Calculations on a dilute Sr dopant in CeZn3 [Pnma, #62] with DFT (r2SCAN) (remark: it replaces Ce) yield a heat of solution at saturation of 0.30 eV and a change of volume of 6.1 Å³ per solute atom.

Calculations on the (010) surface of Y3Ru [Pnma, #62] (Y-terminated, with YRu beneath) with DFT (r2SCAN) yield a work function of 2.72 eV.

Calculations on the (010) surface of Ag3PSe4 [Pmn21] (ending in 2 Se over 2 Ag) with DFT (r2SCAN) yield a surface energy of 0.14 J/m².

With r²SCAN with HSE06 band edges, we obtain for a F_Se center in kesterite-type copper magnesium tin selenide (in the growth environment that most promotes this defect) (remark: further charges may be stable) a formation energy with Fermi level at valence band top (charge +1) of 1.30 eV, a formation energy with Fermi level at valence band top (charge 0) of 2.04 eV and a formation energy with Fermi level at valence band top (charge -1) of 2.69 eV.

With DFT (r2SCAN), we obtain for the (110) surface of CoPd2Se2 [Ibam] (ending in Se over Pd and, on the other side, ending in 2 Pd over Se) a mean surface energy of 0.91 J/m² and a mean tensile surface stress averaged over directions of 0.4 N/m.

Calculations on Sc on Y's site in YScO3 [Pnma] with r²SCAN with HSE06 band edges (remark: further charges may be stable) yield a unpaired electrons (charge 0) of 0.00, a unpaired electrons (charge -1) of 1 and a unpaired electrons (charge -2) of 0.00.

Calculations on the (10-11) surface of Y2NS [R-3m] (ending in S over Y and, on the other side, ending in Y over N) with DFT (r2SCAN) yield a mean surface energy of 1.50 J/m² and a mean tensile surface stress averaged over directions of 1.9 N/m.

With hybrid DFT (HSE06), we obtain for the random-alloy phase of (AlxY1−x)2O3 (x = 0.625) [R-3c, #167] (remark: The cell didn't keep the structure that is given, since its atoms moved up to 1.3 Å from their sites, so its values are those of a distorted form) a theoretical band gap with spin-orbit coupling of 5.78 eV. In the lab, undoped Al1.25Y0.75O3 (Ia-3d) shows a band gap of 8.0 eV.

Calculations on the H_i–H_i complex in gallium monophosphide (GaP) with DFT (r2SCAN) yield a binding energy (positive if they attract) (H_i(-1) + H_i(+1) → H_i–H_i(0)) of 2.20 eV.

Calculations on a V_Ga center in zinc-blende gallium mononitride [F-43m, #216] with r²SCAN with HSE06 band edges yield a unpaired electrons (charge +3) of 0.00, a unpaired electrons (charge +1) of 0.00, a unpaired electrons (charge 0) of 3, a unpaired electrons (charge -1) of 2, a unpaired electrons (charge -2) of 1 and a unpaired electrons (charge -3) of 0.00.

With r²SCAN with HSE06 band edges, we obtain for Ge2ON2 [Cmc21, #36] a p type limit above valence band of 1.77 eV and a n type limit below conduction band of 0.05 eV.

Calculations on a random alloy of GeSe0.625Te0.375 [Pnma] with r²SCAN+rVV10 (remark: The semilocal gap was 0.10 eV narrower at other k-points than at the end members' valleys, so the gap is too wide by about that) yield a mean nearest neighbour distances (Ge–Se) of 2.57 Å and a mean nearest neighbour distances (Ge–Te) of 2.75 Å.